We ran PBEsol on CrAu3 (Pm-3m) and found that its magnetic moment per atom is 1.12 μB per atom.
When Ta2Ti2CN3 (P3m1) is calculated with SCAN, the magnetic moment per atom is 0.20 μB per atom.
We ran rev-vdW-DF2 on Ge1 Ni5 (P2/m) (remark: doubtful) and found that its magnetic moment per atom is 0.15 μB per atom.
When Mn2InAl (P4/mmm) is calculated with AM05, the magnetic moment per atom is 1.21 μB per atom.
When Mg1 Mn2 P2 (P-3m1) is calculated with MVS, the magnetic moment per atom is 0.93 μB per atom.
When Cr1 Rb1 S2 (R3m) (biaxially strained by +2% in the (10-10) plane, cell otherwise fixed) is calculated with revTPSS, the magnetic moment per atom is 0.75 μB per atom.
When Co2 Ir1 Ru1 Sc2 (C2/m) is calculated with HSE06, the magnetic moment per atom is 0.77 μB per atom.
When Rh3NiGa2 (P-3m1) (+1.5% shear strain between [0001] and [11-20]) is calculated with HSE06, the magnetic moment per atom is 0.31 μB per atom.
When Cr1 Zn3 Zr2 (R-3m) is calculated with PBEsol, the magnetic moment per atom is 0.00 μB per atom.
We ran PBEsol on Pt3 V1 (Pm-3m) (uniaxial strain ∥ [001]: +3%, transverse dimensions constant) and found that its magnetic moment per atom is 0.31 μB per atom. Measurements on unstrained Pt3 V1 (Cu3Au type, Pm-3m) find a saturation moment per atom of 0.0253 μB (atomically ordered).
We ran mBJ on Mg1 Mn3 S1 Se1 Te2 (Pm) (remark: not the ground state) and found that its magnetic moment per atom is 1.88 μB per atom.
When Ni2 Y1 (Fd-3m) (with the same lattice as CmNi2) is calculated with PBEsol, the magnetic moment per atom is 0.00 μB per atom.
When Mo3 S4 Se2 (P3m1) (with the lattice vectors of Zr3S4Se2) is calculated with HSE06, the magnetic moment per atom is 0.67 μB per atom.
When Ir7 Ni1 (Fm-3m) is calculated with PBEsol, the magnetic moment per atom is 0.27 μB per atom.
We ran rev-vdW-DF2+SOC on Ba2OsBiO6 (R-3) (+1.5% uniaxial strain along [1-100]) (remark: not the ground state) and found that its magnetic moment per atom is 0.26 μB per atom.
We ran optB86b-vdW on Br6 Cu2 Mo1 (R-3) ((0001)-plane biaxial strain: +1.2%) and found that its magnetic moment per atom is 0.22 μB per atom.
We ran rMGGAC on Cr1 Rh3 (Pm-3m) and found that its magnetic moment per atom is 0.50 μB per atom.
We ran r²SCAN on C2 Eu1 (I4/mmm) ((001)-plane biaxial strain: +1%) and found that its magnetic moment per atom is 2.28 μB per atom. Measurements on unstrained C2 Eu1 (C2/c) find a saturation moment per atom of 2.233 μB (ceramic, 2.5 K, vibrating sample magnetometry up to 14 T).
When Ba2 Ir1 O6 Zn1 (Fm-3m) (biaxially strained by +2% in the (001) plane, cell otherwise fixed) is calculated with SCAN+rVV10 (remark: not the ground state), the magnetic moment per atom is 0.30 μB per atom.
When CoPt2Cu3 (Cmcm) is calculated with HSE12, the magnetic moment per atom is 0.40 μB per atom.
When Ga4 Mn1 (Im-3m) ((111)-plane biaxial strain: +2%) is calculated with rMS-RPBEl, the magnetic moment per atom is 0.00 μB per atom.
When CoPt8 (I4/mmm) (+0.75% biaxial strain in the (001) plane) is calculated with HSE06, the magnetic moment per atom is 0.57 μB per atom.
When VSi2C3 (P3m1) is calculated with LDA, the magnetic moment per atom is 0.00 μB per atom.
We ran r²SCAN-L on Co4 Hf1 V3 (Im-3m) and found that its magnetic moment per atom is 0.90 μB per atom.